Simulation summary

ScInTe3 [P3m1] was studied in GW (G₀W₀@PBE), where its calculated band-gap energy equals 1.0 eV.
Hf2CSi [R-3m, rhombohedral] (+2% biaxial strain in the (0001) plane) was studied in PBEsol, where its calculated band-gap energy equals 0.0 eV.
Within r²SCAN, SnSi2 [P3m1, trigonal] is found to have a calculated band-gap energy of 0.0 eV.
Within LDA, indium(III) fluoride [R-3c, rhombohedral] (at 12 GPa) is found to have a calculated band-gap energy of 4.1 eV. In experiments on InF3 (R-3c) at ambient pressure, the band gap is 8.2 eV.
Within HSE06@PBE, rhombohedral KNbO3 [R3m] is found to have a calculated band-gap energy of 4.3 eV.
Within PBEsol, Ta2Nb4AsP5 [Cm, monoclinic] is found to have a calculated band-gap energy of 0.0 eV.
Within BLYP, BaSr2Ti3O9 [Cmmm] (+1% biaxial strain in the (001) plane) is found to have a calculated band-gap energy of 1.8 eV.
silicon [I4/mmm, tetragonal] was studied in SCC-DFTB (tight binding) (remark: doubtful: it relaxed to a cell whose proportions differ from the given one's by over 8%), where its calculated band-gap energy equals 0.0 eV. Measurements on Si (diamond structure, Fd-3m) find a band gap of 1.12 eV.
RuTaO4 [Cmmm] was studied in PW91, where its calculated band-gap energy equals 0.0 eV.
Within PBEsol, bilayer iridate Sr3Ir2O7 [Ccce, orthorhombic] (-2% uniaxial strain along [100]) is found to have a calculated band-gap energy of 0.0 eV. In the lab, unstrained Sr3Ir2O7 (tetragonal Ruddlesden-Popper n=2, Ccce) shows a band gap of 0.13 eV (quoted earlier experiment).
ScPb2BiO6 [Amm2, orthorhombic] was studied in HSE06, where its calculated band-gap energy equals 0.6 eV.
Within r2SCAN+D4, wurtzite indium(III) phosphide [P63mc, hexagonal] is found to have a calculated band-gap energy of 1.2 eV. Experimentally, InP (P63mc) has a band gap of 1.42 eV (nanostructure, 300 K, photoluminescence).
Within PBE0, cubic diamond (carbon) (at 2 GPa) is found to have a calculated band-gap energy of 6.5 eV. Experiment gives C (diamond, Fd-3m) at ambient pressure a band gap of 5.3 eV (300 K).
Within PBE0@PBE, MgSO4 [Cmcm] (-0.75% uniaxial strain along [010]) is found to have a calculated band-gap energy of 8.7 eV.
Within PBEsol, ZrSi3O8 [C2, monoclinic] is found to have a calculated band-gap energy of 5.2 eV.
Cd2ZnSSe2 [Cm, monoclinic] (-2% biaxial strain in the (100) plane) was studied in LDA, where its calculated band-gap energy equals 0.5 eV.